DFT results

When RuFeS4 [P2/m] is calculated with SevenNet-l3i5 (machine-learned potential), the volume is 14.5 Å³ per atom.

When MgCu2S2 [P-4m2] is calculated with r2SCAN, the volume is 17.1 Å³ per atom.

When fcc cobalt is calculated with LDA, the volume is 10.1 Å³ per atom. In the lab, it shows a volume of 11.13 Å³/atom (diffraction).

We ran PET-MAD-S 1.6 (machine-learned potential) on ordered Ba0.5Sr0.5Ga4 [C2/m] and found that its volume is 21.6 Å³ per atom.

We ran PBE on rhombohedral potassium iodate (starting from the R3m structure) and found that its volume is 18.8 Å³ per atom. Experimentally, KIO3 (P1) has a volume of 17.76 Å³/atom (diffraction).

When Ca2VRuO6 [P2_1/c] is calculated with PBE+U, the volume is 11.4 Å³ per atom.

When Cd2OS [P3m1] (biaxially strained by +1.2% in the (0001) plane) is calculated with optB86b-vdW, the volume is 21.0 Å³ per atom.

When HfVN2 [P4/mmm] is calculated with PBEsol, the volume is 10.1 Å³ per atom.